{"formula": "Bi8Zr3Ti5O28", "sg": "P1", "case": "(011) surface", "xc": "r2SCAN", "specific surface energy [J m-2]": 0.90}
{"formula": "Li1 Ni3 O4", "sg": "Pm3̄m", "case": "double counting: following, bands: r2scan, kelvin: 600", "xc": "r²SCAN+DMFT at 600 K, paramagnetic, with an assumed rate for phonons", "electrical resistivity ρ of the paramagnetic phase at 600 K from DMFT [μΩ·cm]": 303}
{"formula": "KZnAlS3", "sg": "Cc", "xc": "r2SCAN", "electronic dielectric constant": 4.16, "lowest Γ-point optical vibrational wavenumber [cm-1]": 59, "ω_max(Γ) with LO–TO splitting [cm-1]": 526}
{"formula": "Ge1 Li1 Nb1 O5", "sg": "P2₁/c", "xc": "r²SCAN+rVV10", "E_form [eV atom⁻¹]": -2.45}
{"formula": "Ni1 O3 V1", "sg": "R3c", "xc": "r2SCAN", "ρ_calc [g cm⁻³]": 5.44, "energy above the convex hull of competing phases [meV per atom]": 46, "cohesive energy of the solid [eV atom⁻¹]": 5.58}
{"formula": "Ag3 P6 Si3 Sn2", "sg": "I4̄3m", "xc": "r²SCAN+rVV10", "atomic volume [Å³ per atom]": 19.9, "lab value": "volume = 19.60 Å³/atom (diffraction)"}
{"formula": "F4 Lu1 Na1", "sg": "P3̄", "case": "temperature: 300", "xc": "r2SCAN", "lattice thermal conductivity along the c axis at 300 K (BTE, r2SCAN) [W/m·K]": 2.26}
{"formula": "Sc2PdGa8", "sg": "P4/mmm", "xc": "r2SCAN", "atomic volume [Å³ per atom]": 17.1}
{"formula": "Be1 Li1 N1", "sg": "P4/nmm", "xc": "r²SCAN+rVV10", "compression modulus [GPa]": 135}
{"formula": "O5 P2", "sg": "P4₁2₁2", "case": "temperature: 300, grain: 20", "xc": "Boltzmann equation in r²SCAN", "average lattice thermal conductivity at 300 K from the Boltzmann transport equation with r2SCAN [W/m·K]": 14.61, "minimum principal component of κ_ph(300 K) from the BTE at the r²SCAN level [W/m·K]": 8.70, "r2SCAN Boltzmann-transport lattice thermal conductivity anisotropy (highest/lowest direction) at 300 K": 3.04, "mean ratio of phonon line width to phonon frequency at 300 K (DFT-BTE, r2SCAN) [%]": 0.85, "r2SCAN BTE coherent share of κ_lat at 300 K [%]": 3.36, "isotropically averaged lattice contribution to the thermal conductivity for a crystallite size of 20 nm at 300 K (DFT, r2SCAN) [W/m·K]": 5.8}
{"formula": "O6 Re1 Ta1", "sg": "P1", "xc": "HSE06", "computed electronic band gap [eV]": 3.28}
{"formula": "GdY3O6", "sg": "Ia-3", "case": "(111) surface", "xc": "r2SCAN", "specific surface energy [J m-2]": 1.04}
{"formula": "Hf1 Nb12 O29", "sg": "I4̄m2", "xc": "r2SCAN", "remark": "the magnetic order is undecided", "magnetic moment per atom [μB per atom]": 0.02}
{"formula": "Nb1 O5 Pu1", "sg": "C2/m", "xc": "r2SCAN", "atomic volume [Å³ per atom]": 15.9}
{"formula": "AlSiO2N", "sg": "Cc", "case": "(010) surface", "xc": "r2SCAN", "specific surface energy [J m-2]": 1.75}
{"formula": "Ca2Bi2TiTa2O12", "sg": "Pc", "xc": "HSE06", "computed direct gap E_g^dir [eV]": 3.81, "computed E_g (with SOC) [eV]": 3.83}